TlBa2BiS4 (space group P2/c) by r2SCAN+rVV10 → V/N 29.9 Å3/atom
YAgSe2 (space group P3m1) by HSE06 → V/N 26.6 Å3/atom
RbGaSn2O6 (space group C2/m) by r2SCAN+rVV10 → V/N 14.1 Å3/atom
Li5OsIrSi3 (space group R3m) by r2SCAN → V/N 14.7 Å3/atom
ordered Ge0.5Si0.5 (space group P63mc) by r2SCAN → V/N 21.3 Å3/atom
BeS (space group Pm-3n) by r2SCAN → V/N 18.0 Å3/atom
Hg2MoTe2O8 (space group C2/c) by r2SCAN → V/N 19.4 Å3/atom
Pb5Hg2Pd4Se5 (space group P4/mmm) by r2SCAN → V/N 24.5 Å3/atom
BaSn(BO3)2 (space group Pa-3) by r2SCAN+rVV10 → V/N 11.7 Å3/atom
Pd4PtHgSe (space group P4/mmm) by r2SCAN → V/N 16.6 Å3/atom
K2MgF4 (space group Fd-3m) by r2SCAN → V/N 17.2 Å3/atom
AgO (space group Pm-3n) by r2SCAN → V/N 13.0 Å3/atom; vs measured: AgO (C2/c): volume 13.31 Å³/atom (diffraction)